{"formula": "Mn2CSb", "sg": "P6_3/mmc", "xc": "PBEsol", "electronic DOS in a window of about ±0.2 eV centered on the Fermi energy [states/eV per atom]": 0.803, "spin polarization near E_F [%]": -28.62, "C11 [GPa]": 200.9, "C12 [GPa]": 100.2, "C13 [GPa]": 24.49, "C33 [GPa]": 75.88}
{"formula": "YMn2SiP", "sg": "I4mm", "xc": "LDA", "total magnetic moment per atom [Bohr magnetons per atom]": 0.72}
{"formula": "AlZn3", "sg": "R-3m", "case": "ε_biax = -1.5% in the (0001) plane", "xc": "r2SCAN-L", "mean atomic volume [Å^3/atom]": 15.1}
{"formula": "WSnSSe3", "sg": "Pmn2_1", "xc": "rVV10", "mean atomic volume [Å^3/atom]": 24.4}
{"formula": "GaAl2As2Sb", "sg": "I-4m2", "xc": "r²SCAN", "E_form [eV atom⁻¹]": -0.41}
{"formula": "Ta3GaC2", "sg": "P6_3/mmc", "xc": "PET-OMAD-S (machine-learned potential)", "G_VRH [GPa]": 111.9, "Young's modulus E in the Hill approximation [GPa]": 285.5, "C11 [GPa]": 335.6, "C12 [GPa]": 120.7, "C13 [GPa]": 171.1, "C33 [GPa]": 319.1}
{"formula": "GaIn3BAs5", "sg": "Cm", "xc": "HSE06", "mean atomic volume [Å^3/atom]": 23.8}
{"formula": "iron tetranitride", "sg": "P-1", "case": "ε_biax = -3% in the (001) plane, all other strains zero", "xc": "PBEsol", "remark": "without LO-TO splitting", "ω_max(Γ) [cm⁻¹]": 1267}
{"formula": "InCu", "sg": "P63/mmc", "case": "at 20 GPa", "xc": "PBEsol", "electronic DOS in a window of about ±0.2 eV centered on the Fermi energy [states/eV per atom]": 0.395, "mean magnitude of the group velocity on the Fermi surface [10⁵ m/s]": 10.88}
{"formula": "ordered Cs1.5Rb0.5N3Cl", "sg": "P4", "xc": "PET-OMat-S (machine-learned potential)", "mean atomic volume [Å^3/atom]": 26.8}
{"formula": "CaPd2PAs", "sg": "I4mm", "xc": "r²SCAN", "electron-phonon resistivity at 300 K [μΩ cm]": 24.5}
{"formula": "Pd3In", "sg": "Pm-3m", "case": "-0.8% uniaxial strain along [110]", "xc": "HSE06", "lowest zone-center optical phonon frequency (negative if imaginary) [cm⁻¹]": 116.1}
{"formula": "Fe3Al2Si", "sg": "P-3m1", "xc": "PBEsol", "remark": "without LO-TO splitting", "ω_max(Γ) [cm⁻¹]": 407}
{"formula": "Sr2SeBr2", "sg": "C2/m", "xc": "optB88-vdW", "mean atomic volume [Å^3/atom]": 34.0}
{"formula": "Al4Ga2N3P3", "sg": "Cm", "xc": "r²SCAN", "remark": "doubtful: it includes the strain energy of another functional's geometry", "excess enthalpy over a mechanical mixture of R3m Al2NP and R3m Ga2NP [meV per atom]": -2.540}
{"formula": "Ta2Co", "sg": "I4/mcm", "case": "ε_biax = +2% in the (110) plane, all other strains zero", "xc": "HSE06", "remark": "doubtful: the average over energy may be far from the value at the Fermi level itself, and can even change the other way", "electronic DOS in a window of about ±0.2 eV centered on the Fermi energy [states/eV per atom]": 0.692}
{"formula": "Ti3Rh2CoAl3", "sg": "P-62m", "xc": "PBEsol+DMFT", "maximum dynamically screened moment of a d shell in the paramagnetic state [Bohr magnetons]": 0.342, "instantaneous d-shell moment (maximum over sites) [Bohr magnetons]": 1.589, "QP mass enhancement": 1.461}
{"formula": "Hf2NbC2", "sg": "R-3m", "xc": "HSEsol", "calculated band gap [eV]": 0.00}
{"formula": "CaPdO3", "sg": "Cmcm", "xc": "PBEsol", "calculated band gap [eV]": 0.72}
{"formula": "sodium hydroselenide", "sg": "C2", "xc": "HSE06", "calculated band gap [eV]": 3.62}
{"formula": "monoclinic nitrogen(IV) oxide", "xc": "rVV10", "mean atomic volume [Å^3/atom]": 12.8, "experiment": "volume 13.54 Å³/atom (228 K, diffraction)"}
{"formula": "Ba5Ta4O15", "sg": "P-3m1", "case": "-1.6% uniaxial strain along [1-100]", "xc": "r²SCAN", "energy difference ΔE with respect to the unstrained lattice [meV per atom]": 2.427, "axial stress under uniaxial loading (tensile positive) [GPa]": -3.411}
{"formula": "BaSr2Sc3Sn3H3", "sg": "R32", "xc": "rSCAN", "remark": "doubtful: it includes the strain energy of another functional's geometry", "E_form [eV atom⁻¹]": -0.60}
{"formula": "ScPt2In", "sg": "P4/mmm", "xc": "HSE06", "remark": "doubtful", "mean magnitude of the group velocity on the Fermi surface [10⁵ m/s]": 7.729}
{"formula": "Al2GeO5", "sg": "Cmcm", "xc": "r2SCAN+D3(BJ)", "remark": "without LO-TO splitting", "ω_max(Γ) [cm⁻¹]": 932}
{"formula": "Zr3SeS5", "sg": "R3", "case": "ε_biax = -1% in the (0001) plane", "xc": "rVV10", "energy difference ΔE with respect to the unstrained lattice [meV per atom]": 2.211, "avg. in-plane stress (+ = tension) [GPa]": -1.522}
{"formula": "ordered Mg0.5Cd0.5Se0.5S0.5", "sg": "Pc", "xc": "PET-OMat-S+D3(BJ) (machine-learned potential)", "bulk modulus [GPa]": 45}
{"formula": "cuprite (red copper oxide)", "case": "ε_biax = +1.5% in the (111) plane", "xc": "PET-MAD-S 1.6 (machine-learned potential)", "mean atomic volume [Å^3/atom]": 12.8, "experiment": "unstrained Cu2O (Pn-3m): volume 12.97 Å³/atom (diffraction)"}
{"formula": "Sn2ClF5", "sg": "I4mm", "xc": "r²SCAN", "m_h* (harmonic average over directions) [mₑ]": 0.989}
{"formula": "Ag5Sn", "sg": "P-62m", "case": "+2% biaxial strain in the (0001) plane", "xc": "HSE06", "remark": "without LO-TO splitting", "ω_max(Γ) [cm⁻¹]": 152}
{"formula": "BaMgAgGe2", "sg": "I-4m2", "xc": "BEEF-vdW", "electronic DOS in a window of about ±0.2 eV centered on the Fermi energy [states/eV per atom]": 0.280}
{"formula": "HfMoSe2Te2", "sg": "P-3m1", "xc": "r2SCAN+rVV10", "mass density [g/cm3]": 7.536, "mean nearest-neighbour (NN) spacing [Å]": 2.699, "cell parameter a [Å]": 3.649, "lattice constant c [Å]": 13.14, "mean Mo-site bond distance (CN = 6) [Å]": 2.749}